Computed values

* manganese(II) orthogermanate in Pnma, No. 62: r2SCAN+U electron mass (along c) 0.35 m_e, electron mass (along b) 0.39 m_e, electron mass (along a) 0.40 m_e
* AgAuH6K2 in I4/mmm, No. 139: r²SCAN electron mass (in the ab plane) 0.40 m_e, electron mass (along c) 1.9 m_e
* CoO14S2Te2Y2 in P-1, No. 2: r2SCAN+U electron mass (along a) 21 m_e
* Ag3Cl8Nb in C222, No. 21: r2SCAN+rVV10 electron mass (along a) 3.8 m_e, electron mass (along b) 3.9 m_e, electron mass (along c) 4.7 m_e
* Sr3Co2O4Cl2 in I4/mmm: r2SCAN+U electron mass (in the ab plane) 1.4 m_e, electron mass (along c) 34 m_e
* CsScSe4 in P4/nbm: r2SCAN+rVV10 electron mass (in the ab plane) 0.46 m_e, electron mass (along c) 4.2 m_e
* C7H5I2O2Re in C2/m: r2SCAN+rVV10 electron mass (at 18° from a) 1.5 m_e, electron mass (at 18° from the normal to the ab plane) 5.8 m_e, electron mass (along b) 15 m_e
* Br2PdTe in P-1, No. 2: r2SCAN+rVV10 electron mass (at 17° from the normal to the ac plane) 0.46 m_e, electron mass (at 28° from [10−1]) 0.64 m_e, electron mass (at 17° from [111]) 0.86 m_e
* AgS2 in Cc, No. 9: r²SCAN electron mass (at 10° from a) 0.38 m_e, electron mass (along b) 0.48 m_e, electron mass (at 10° from the normal to the ab plane) 1.3 m_e
* K2PdICl3 in Amm2: r2SCAN+rVV10 electron mass (along c) 0.39 m_e, electron mass (along b) 0.68 m_e, electron mass (along a) 6.3 m_e
* Y3MnInS7 in P63: r²SCAN electron mass (in the ab plane) 4.5 m_e, electron mass (along c) 1.1 m_e
* F6RhTi in P-1, No. 2: r2SCAN+U electron mass (at 17° from c) 1.0 m_e, electron mass (at 17° from a) 1.3 m_e
* BaNNbO2 in P4/mmm, No. 123: r²SCAN electron mass (in the ab plane) 0.33 m_e, electron mass (along c) 5.3 m_e
* N4PmSmY2 in P2/m, No. 10: r²SCAN electron mass (at 9° from [101]) 0.19 m_e, electron mass (across that direction) 0.18 m_e
* F2HNO4S2 in P2_1, No. 4: r2SCAN+rVV10 electron mass (at 2° from [10−1]) 0.69 m_e, electron mass (at 13° from [101]) 0.71 m_e, electron mass (along b) 0.74 m_e
* Br6NdRbSn in P312, No. 149: r2SCAN+rVV10 electron mass (in the ab plane) 3.5 m_e, electron mass (along c) 5.0 m_e
* Cs2SrCrCl6 in I4/mmm: r2SCAN+U+rVV10 electron mass (in the ab plane) 1.3 m_e
* AgAl11O17 in Cmcm, No. 63: r²SCAN electron mass (along a) 0.63 m_e, electron mass (along b) 0.80 m_e, electron mass (along c) 0.83 m_e
* Hg2SiO4 in Fddd: r2SCAN+rVV10 electron mass (along c) 0.27 m_e, electron mass (along a) 0.54 m_e, electron mass (along b) 0.75 m_e
* strontium titanium trioxide in P6_3/mmc, No. 194: r²SCAN electron mass (in the ab plane) 0.77 m_e, electron mass (along c) 0.89 m_e [experimental value: SrTiO3 (Pm-3m): electron mass = 1.8 mₑ (roughly, a density-of-states mass, at light doping, below 9 K, from the electronic specific heat, on Nb-doped single crystals); SrTiO3 (phase not stated): electron mass = 5.1 m_e (7.5e+19 carriers per cm³, 4.2 K, density-of-states, all ellipsoids, n-type hydrogen-reduced, magnetic susceptibility)]
* As2CaO8V in C2/m, No. 12: r2SCAN+U electron mass (at 2° from a) 4.7 m_e, electron mass (along b) 6.3 m_e, electron mass (at 2° from the normal to the ab plane) 19 m_e
* IrO6TeTl in Imma, No. 74: r²SCAN electron mass (along a) 0.31 m_e, electron mass (along b) 2.7 m_e, electron mass (along c) 3.2 m_e
* RbSb in P2_12_12_1, No. 19: r2SCAN+rVV10 electron mass (along a) 0.25 m_e, electron mass (along c) 0.64 m_e, electron mass (along b) 1.1 m_e
* (NH4)3KCu2Cl8·4H2O in P-4: r2SCAN+rVV10 electron mass (in the ab plane) 33 m_e, electron mass (along c) 46 m_e